First-principles data

When GdFe4As2 [P42/mnm] is calculated with PBE+U, the cell volume per atom is 15 Å^3/atom.
We ran GGA-PBE on α-manganese telluride [#194] (spins ferromagnetic) and found that its cell volume per atom is 23 Å^3/atom. Experimentally, MnTe (P63/mmc) has a volume of 25.25 Å³/atom (diffraction).
When tetragonal SnSiO4 [#109] is calculated with GGA-PBEsol, the theoretical bandgap energy is 2.4 eV.
We ran PET-OMat-S+D3(BJ) (machine-learned potential) on orthorhombic GeSiO4 [#65] (+2% uniaxial strain along [100]) and found that its cell volume per atom is 9 Å^3/atom.
We ran r²SCAN+rVV10 on monoclinic Ge4Se3Te [#6] (-2% biaxial strain in the (001) plane) and found that its cell parameter a is 4.494 Å, its cell length b is 3.812 Å, its ρ_calc is 5.652 g/cc, its average distance from each atom to its closest neighbor is 2.570 Å and its min. Ge–1NN distance is 2.536 Å.
When trigonal AgSb2AlSe5 [#156] is calculated with rev-vdW-DF2, the DOS near E_F (about ±0.2 eV) is 0.169 states/eV per atom.
When cubic Ba2ScSbS6 [#225] is calculated with GGA-PBEsol, the DOS near E_F (about ±0.2 eV) is 0.281 states/eV per atom.
When β-silicon carbide (+1% biaxial strain in the (111) plane) is calculated with PET-OMat-S (machine-learned potential), the lowest Γ-point phonon frequency excluding acoustic modes (imaginary reported as negative) is 756.5 cm-1.
We ran DFT-LDA on orthorhombic Pt2GeSi [#26] (+1.5% uniaxial strain along [010]) and found that its cell volume per atom is 15 Å^3/atom.
When monoclinic CaMn2Al2O7 [#15] is calculated with PBE+U, the magnetic moment is 0.7 μB per atom.
We ran GGA-PBE on tetragonal BaPbSr2Hf4O12 [#139] and found that its cell volume per atom is 14 Å^3/atom.
We ran WC on monoclinic CoNi3Si4 [#6] and found that its theoretical bandgap energy is 0.0 eV.
We ran GGA-PBEsol on orthorhombic AgAl [#59] and found that its theoretical bandgap energy is 0.0 eV.
When trigonal Pb2MgS2Se [#156] is calculated with LAK, the theoretical bandgap energy is 1.2 eV.
When Ni5Ge3 [C2/c] is calculated with DFT-LDA, the DOS near E_F (about ±0.4 eV) is 0.507 states/eV per atom.
When Au [Fm-3m] is calculated with GGA-PBE, the DOS near E_F (about ±0.2 eV) is 0.292 states/eV per atom, the mean magnitude of the group velocity on the Fermi surface is 13.28 10⁵ m/s, the Voigt–Reuss–Hill shear modulus is 18.24 GPa, the isotropic Young's modulus in the Voigt–Reuss–Hill (VRH) scheme is 52.44 GPa, the elastic tensor component C11 is 154.1 GPa and the elastic tensor component C12 is 132.7 GPa. Experiment gives Au (Fm-3m) a shear modulus of 27 GPa (fcc), a Young's modulus of 82.7 GPa (298 K), a C11 of 192.5 GPa (fcc, single crystal, 300 K) and a C12 of 157 GPa (fcc, single crystal, 298 K).
We ran GGA-PBE on hexagonal Pt4Sn3Si3 [#187] and found that its cell parameter a is 4.167 Å, its length of lattice vector c is 12.94 Å, its ρ_calc is 10.42 g/cc and its average distance from each atom to its closest neighbor is 2.619 Å.
We ran PET-OMat-S (machine-learned potential) on Hg4Zn2Se3Te3 [Pm] (+1% biaxial strain in the (100) plane) and found that its energy relative to the unstrained structure is 1.255 meV/atom and its half-trace of the in-plane stress tensor (compression negative) is 0.639 GPa.
When orthorhombic Mg3Zr2O7 [#36] is calculated with SevenNet-0 (machine-learned potential), the Voigt–Reuss–Hill shear modulus is 69.50 GPa, the isotropic Young's modulus in the Voigt–Reuss–Hill (VRH) scheme is 178.1 GPa, the ν_VRH is 0.281, the longitudinal wave velocity of the polycrystalline aggregate is 7.261 km s⁻¹, the isotropic aggregate V_S is 4.006 km s⁻¹ and the elastic Debye temperature θ_D is 584.8 K.
When a nanosheet of Sc2Se2Te (+1.2% biaxial strain in its plane) is calculated with PBE+SOC (remark: without LO-TO splitting), the highest optical phonon frequency at Γ is 256 cm-1.
When CuAu-ordered GaAlN2 [#115] is calculated with PET-OMat-S (machine-learned potential), the E − E(Pmn21) is 9.73 meV/atom.
When hexagonal ZrSiC2 [#187] is calculated with rev-vdW-DF2, the E_f is 0.4 eV atom⁻¹.
We ran Tersoff (force field) on hexagonal-diamond Ge [P63/mmc] (+3% shear strain between [1-100] and [0001]) and found that its lowest Γ-point phonon frequency excluding acoustic modes (imaginary reported as negative) is 109.3 cm-1.
We ran PET-MAD-S 1.6 (machine-learned potential) on Cu3Au-type PdCu3 and found that its cell volume per atom is 12 Å^3/atom. Experimentally, it has a volume of 12.56 Å³/atom (diffraction).
When hexagonal In2VCS [#187] is calculated with BLYP, the lowest Γ-point phonon frequency excluding acoustic modes (imaginary reported as negative) is 37.53 cm-1.
When rhombohedral Sn3Si5 [#160] (+1.6% biaxial strain in the (0001) plane) is calculated with MACE-MPA-0 (machine-learned potential), the cell volume per atom is 26 Å^3/atom.
When orthorhombic Pd3Cd3Al2 [#25] is calculated with GGA-PBE, the E_f is -0.3 eV atom⁻¹.
When copper is calculated with optB86b-vdW, the incompressibility is 151 GPa. Experimentally, it has a bulk modulus of 140 GPa (fcc).
We ran GGA-PBE on trigonal Mg3CdZn2S6 [#156] (remark: without LO-TO splitting) and found that its highest optical phonon frequency at Γ is 394 cm-1.
When monoclinic Sn2Pt2S7Se [#8] (-1% uniaxial strain along [010]) is calculated with PET-OMAD-S (machine-learned potential), the cell volume per atom is 22 Å^3/atom.
We ran GGA-PBE on rhombohedral lanthanum scandate [#167] (at 2 GPa) and found that its cell volume per atom is 13 Å^3/atom. When LaScO3 (Pnma) at ambient pressure is measured, the volume is 13.31 Å³/atom (diffraction).
We ran GGA-PBEsol on monoclinic In2Ga3AlN6 [#8] (-1.5% biaxial strain in the (100) plane) (remark: doubtful) and found that its hole conductivity effective mass (directional harmonic mean) is 0.320 m0.